Computed values

HSE06 hybrid DFT run on Cd4S3Se (space group I4/mmm) finished: computed band-gap energy = 0.84 eV
DFT (PBEsol) run on InBAl3Sb5 (space group Imm2) finished: Voigt–Reuss–Hill shear modulus = 27.96 GPa, Young's modulus E in the Hill approximation = 72.01 GPa, Voigt-Reuss-Hill Poisson ratio ν_VRH = 0.288, empirically predicted hardness HV = 4.222 GPa, longitudinal wave speed cL in a polycrystal = 4.383 km/s, shear sound speed (polycrystalline) = 2.393 km/s
HISS run on ordered Zn₀.₅Cd₀.₅S₀.₅Se₀.₅ (space group #8), -1% biaxial strain parallel to (001) finished: computed band-gap energy = 2.55 eV [experimental value: Zn0.5Cd0.5S0.5Se0.5 (wurtzite, P63mc): band gap 2.43 eV (film, 300 K, optical transmission)]
MACE-MPA-0+D3(BJ) (machine-learned potential) run on ZrHf₂S₃Se₃ (space group #156) finished: lowest zone-center optical phonon frequency (negative if imaginary) = 16.97 cm^-1
r2SCAN meta-GGA run on RbLiTl2BrCl3 (space group Pm) (remark: doubtful) finished: hole eff. mass (directional harmonic avg.) = 1.681 mₑ
vdW-DF2 run on K₂NaI₃ (space group #164) finished: hole eff. mass (directional harmonic avg.) = 1.020 mₑ, Voigt–Reuss–Hill shear modulus = 6.96 GPa, Young's modulus E in the Hill approximation = 17.89 GPa, elastic constant C11 = 21.60 GPa, elastic constant C12 = 8.78 GPa
DFT (PBEsol) run on MgBa₂ (space group #139), using the Ba₂Al cell parameters finished: electronic density of states near the Fermi level (within about 0.2 eV) = 1.367 states/eV per atom, Fermi velocity averaged over the Fermi surface = 3.126 10⁵ m/s, orientationally averaged unscreened plasma frequency = 3.394 eV, Drude ħω_p (ab-plane component) = 3.743 eV, orientation-averaged ρλ product = 15.70 10⁻¹⁶ Ω m², ρ0λ within the basal plane = 13.19 10⁻¹⁶ Ω m²
DFT (PBEsol) run on Sn₂Ru₆Zr₃Ge (space group #71) finished: K0 = 217 GPa
r2SCAN meta-GGA run on half-Heusler HfIrSb (space group F-43m) finished: hole eff. mass (directional harmonic avg.) = 0.286 mₑ
DFT-LDA run on MoN (molybdenum mononitride) (space group #194), ε_[0001] = +0.75%, uniaxial finished: cell volume per atom = 9.7 Å3/atom [experimental value: unstrained MoN (P63mc): volume 10.01 Å³/atom (diffraction)]
HSE06 hybrid DFT run on Cu₂CsCl₂I (space group #11) finished: E_form = -1.10 eV per atom
SCAN+rVV10 run on LiBeZrAu (space group F-43m) finished: CBM effective mass = 1.03 mₑ